DFT results

Measurements on Ta2O5 (Pmmm) at ambient pressure find a volume of 12.73 Å³/atom (diffraction). tetragonal Ta<sub>2</sub>O<sub>5</sub> (tantalum pentoxide) (space group No. 139) (under an applied pressure of 2 GPa) was studied in PBE, where its volume equals 18.7 Å³/atom.